Calculated properties

Compound	Space group	System	Functional	Remark	Calculated direct band gap [eV]	expt.
HfTiSi2O8	Pmmm	-	HSE	-	3.125	-
Ag2GaAlO4	Pc	-	r²SCAN	-	1.103	-
SiC2	P-3m1	-0.5% biaxial strain in the (0001) plane	PBEsol0	-	3.606	-
ordered Sc0.8In0.2N	R-3m	-	GGA-PBE	-	1.417	-
In2S3	R-3m	+1.5% biaxial strain in the (0001) plane, other dimensions held	DFT-LDA	-	0.810	unstrained In2S3 (β, tetragonal, spinel type, I41/amd): smallest direct gap 2.03 eV
SiMoN2F4	Amm2	-	PW91	-	2.346	-
rock-salt SrTe	Fm-3m	+1% uniaxial strain along [111]	PBE0@PBE	-	4.013	unstrained SrTe (Fm-3m): smallest direct gap 3.6 eV (optical spectroscopy)
ZrTiO4	P-4m2	-	GGA-PBE	-	2.500	ZrTiO4 (alloy, Pbcn): band gap 3.65 eV (diffuse reflectance at room temperature)
InGa3TeSe3	P3m1	+2% equibiaxial strain in (0001)	HSE	doubtful: the step to a band edge, which was taken from another method's bands, may not hold here	0.494	-
fluorite cadmium difluoride	Fm-3m	uniaxial [110] strain of -4.5%, laterally clamped	WC	-	3.466	unstrained CdF2 (Fm-3m): smallest direct gap 8.7 eV
O3Br	-	ultrathin sheet	HSE06@PBE	-	2.596	-
BaAlBO3F2	P-62c	-	HSE06@PBE	-	8.438	optical gap 7.52 eV (UV absorption edge)
ordered Ga0.5Al0.5N	P3m1	-1% equibiaxial strain in (0001)	HSE06@PBE	-	4.259	-
YSc4GaN6	P4mm	in the YSc4InN6 lattice	PBE0	-	1.781	-
BaSr2Sn3O9	P4/mmm	-3% equibiaxial strain in (001)	HSE06@PBE	-	4.263	-
Mg5CdO6	C2/m	-	HSE06@PBE	-	4.549	-
SrTiO3	Imma	-2.4% biaxial strain in the (001) plane, other dimensions held	DFT-LDA	-	2.052	unstrained SrTiO3 (perovskite, Pm-3m): smallest direct gap 3.75 eV (ellipsometry)
Cs3ZnBr5	I4/mcm	-1.5% equibiaxial strain in (001)	HSE06@PBE	-	4.942	-
α-cristobalite GeO2	P41212	+0.8% biaxial strain in the (110) plane	HSE06@PBE	-	5.301	unstrained GeO2 (rutile, P42/mnm): band gap 4.68 eV (10 K, optical absorption)
In2Ga2PAs3	R3m	-	r²SCAN	-	0.390	-
pretulite (scandium(III) phosphate)	-	+1.5% axial strain in the [110] direction	GGA-PBEsol	-	4.910	-
cubic perovskite rubidium germanium triiodide	-	at 2 GPa	GW (G0W0@PBE)	-	0.739	-
ZrSn3S8	-	sheet	HSE	-	2.067	-
K4BePAs	R3m	+2.25% [1-100]/[0001] shear strain	PBE+D3(BJ)	-	0.776	-
yttrium monoaluminate	Pm-3m	in the LaAlO3 lattice	GGA-PBEsol	-	3.293	-
Pb3HfSn2O9	Cmmm	-	HSE06@PBE	-	3.822	-
AuCu7O4	P2/m	-	GGA-PBE	-	0.420	-
Na5InSe2S2	P21	-	DFT-LDA	-	1.511	-
ScLaInAlO6	R3	-	GGA-PBE	-	3.155	-
ordered Ge0.25Si0.75O2	P-4	+1% equibiaxial strain in (001)	GLLB-SC	-	8.997	-
CuAgBr2	P-4m2	-	MS2	-	0.574	-
Mg3SeTe2	I-4m2	-	B3LYP	-	3.509	-